{"compound": "Cu2OF2", "space_group": "Ibam", "method": "harmonic phonons (r2SCAN, with PBEsol's Born charges)", "lowest optical phonon at Γ (negative if imaginary) by r2SCAN [cm⁻¹]": -31, "highest phonon at Γ without the LO shift by r2SCAN [cm⁻¹]": 670, "lowest phonon among the waves that double the cell (negative if imaginary) by r2SCAN [cm⁻¹]": -49, "most imaginary phonon (negative, or 0 if there is none) by r2SCAN [cm⁻¹]": -49, "top of the phonon spectrum by r2SCAN [cm⁻¹]": 675}
{"compound": "LiIr2Ga", "space_group": "Fm-3m", "method": "DFT-PBEsol", "net magnetic moment [μB/atom]": 0.0}
{"compound": "α-BaZn2P2", "method": "r2SCAN+rVV10", "volume [Å³/atom]": 21, "experiment": "BaZn2P2 (I4/mmm): volume 21.37 Å³/atom (diffraction)"}
{"compound": "Ca3La2Ge3O12", "space_group": "Ia-3d", "method": "DFT-r2SCAN", "net magnetic moment [μB/atom]": 0.0}
{"compound": "Na2Li2Cu4S5", "space_group": "R-3m", "method": "r2SCAN+rVV10", "volume [Å³/atom]": 17}
{"compound": "AgAl", "space_group": "P4/nmm", "method": "DFT-r2SCAN", "net magnetic moment [μB/atom]": 0.0}
{"compound": "Sn2TeI2", "space_group": "R-3m", "method": "DFT-r2SCAN", "hole mass in the heaviest direction [mₑ]": 0.62, "holes' distance to the next band at their edge [eV]": 1.60, "electrons' least distance to the next band, among the states near their edge [eV]": 0.34, "holes' least distance to the next band, among the states near their edge [eV]": 1.36, "mean hole mass within the layers in r2SCAN [mₑ]": 0.24}
{"compound": "CuInCl4", "space_group": "I-4", "method": "DFT-r2SCAN", "electronic permittivity by r2SCAN": 3.49}
{"compound": "LuOCl", "space_group": "R-3m", "method": "DFT-r2SCAN", "electronic permittivity": 3.47}
{"compound": "LiNbWO6", "space_group": "P-421m", "method": "DFT-r2SCAN", "remark": "without LO-TO splitting", "highest zone-center phonon frequency [cm-1]": 975}
{"compound": "K4Ta4Si3O18", "space_group": "P-43m", "method": "r2SCAN, for one domain at 0 K", "size of the longitudinal piezoelectric coefficient d along c [pC/N]": 0.0}
{"compound": "NaAlF4", "space_group": "P21/c", "method": "DFT-HSE06", "calculated least direct gap [eV]": 9.40}
{"compound": "LaPd2Ga2", "space_group": "P4/nmm", "method": "DFT-PBEsol", "rise of pressure for each kelvin at fixed volume and 300 K by PBEsol [MPa/K]": 4.05}
{"compound": "lithium orthoniobate (Li3NbO4)", "space_group": "I-42m", "method": "DFT-r2SCAN", "electronic permittivity": 3.05, "lowest optical vibration at Γ [cm⁻¹]": 256, "highest vibration at Γ, with the longitudinal shift [cm⁻¹]": 841}
{"compound": "magnesium orthostannate (Mg2SnO4)", "space_group": "R3m", "method": "DFT-r2SCAN", "net magnetic moment [μB/atom]": 0.0}
{"compound": "SrAu4Cd2", "space_group": "I4/mmm", "method": "DFT-PBEsol", "product of λ and the phonons' mean square energy [meV²]": 30, "logarithmic mean energy of the phonons that couple [meV]": 8.2}
{"compound": "tetragonal LaVO4", "space_group": "I41/amd", "system": "temperature: 300", "method": "Boltzmann equation in PET-MAD, on a structure that the potential relaxed and DFT didn't", "mean lattice thermal conductivity at 300 K by the Boltzmann equation in a learned potential [W/(m K)]": 6.50, "lattice thermal conductivity in its best direction at 300 K by the Boltzmann equation in a learned potential [W/(m K)]": 8.77, "lattice thermal conductivity in its worst direction at 300 K by the Boltzmann equation in a learned potential [W/(m K)]": 5.36, "ratio of the best direction's lattice thermal conductivity to the worst's at 300 K by the Boltzmann equation in a learned potential": 1.63, "mean lattice thermal conductivity with one isotope of each element at 300 K by the Boltzmann equation in a learned potential [W/(m K)]": 6.50, "mean width of the phonons, as a share of their frequency, at 300 K by the Boltzmann equation in a learned potential [%]": 2.1}
{"compound": "Li4Ag2PbSi", "space_group": "R-3m", "method": "r2SCAN+rVV10", "net magnetic moment [μB/atom]": 0.0}
{"compound": "TlCuHfS3", "space_group": "Cmcm", "method": "DFT-r2SCAN", "remark": "without LO-TO splitting", "highest zone-center phonon frequency [cm-1]": 347}
{"compound": "Na2BaH3I", "space_group": "I4mm", "method": "rev-vdW-DF2", "density [g/cm³]": 3.40, "energy above competing phases [meV/atom]": 96}
{"compound": "KAg5Se", "space_group": "P4/nmm", "method": "r2SCAN+rVV10", "volume [Å³/atom]": 20}
{"compound": "CsCuBr2", "space_group": "P4/nmm", "method": "r2SCAN+rVV10", "net magnetic moment [μB/atom]": 0.0}
{"compound": "β-tellurium trioxide", "method": "DFT-r2SCAN", "density-of-states mass of the electrons [mₑ]": 0.54, "electron mass in the lightest direction [mₑ]": 0.45, "electron mass in the heaviest direction [mₑ]": 0.63, "density-of-states mass of the holes [mₑ]": 9.90, "hole mass in the lightest direction [mₑ]": 2.72, "hole mass in the heaviest direction [mₑ]": 4.04}
{"compound": "TlSbO3", "space_group": "R-3", "method": "r2SCAN, averaged at 300 K", "mean hole mass [mₑ]": 0.88}
{"compound": "potassium magnesium carbonate (K2Mg(CO3)2)", "space_group": "R-3m", "method": "DFT-r2SCAN", "electronic permittivity by r2SCAN": 2.47}
{"compound": "lead hydroxybromide (Pb(OH)Br)", "space_group": "P63mc", "method": "DFT-r2SCAN", "net magnetic moment [μB/atom]": 0.0}
{"compound": "Ga3Sb2As", "space_group": "Cmc21", "method": "r2SCAN+rVV10", "hole mass in the heaviest direction [mₑ]": 0.66, "holes' distance to the next band at their edge [eV]": 0.02, "electrons' least distance to the next band, among the states near their edge [eV]": 0.03, "holes' least distance to the next band, among the states near their edge [eV]": 0.01, "mean mass of the heavier carrier [mₑ]": 0.45, "contrast between the electrons' and the holes' directions": 5.1}
{"compound": "Heusler Ru2TaGa", "space_group": "Fm-3m", "method": "DFT-PBEsol", "density [g/cm³]": 13.08, "states at Fermi level [per eV per atom]": 0.04}
{"compound": "CsCl-type lithium auride", "space_group": "Pm-3m", "method": "DFT-r2SCAN", "volume [Å³/atom]": 15}
{"compound": "Rh2PtSn", "space_group": "P4/mmm", "method": "DFT-r2SCAN", "calculated band gap [eV]": 0.0}
{"compound": "YAu3", "space_group": "Pmmn", "method": "r2SCAN, for the best-conducting or the mean polarisation", "energy of the lowest plasmon for the best-conducting or the mean polarisation [eV]": 11.84}
{"compound": "Cu2ZrCl6", "space_group": "R-3", "method": "DFT-HSE06", "calculated band gap [eV]": 3.0}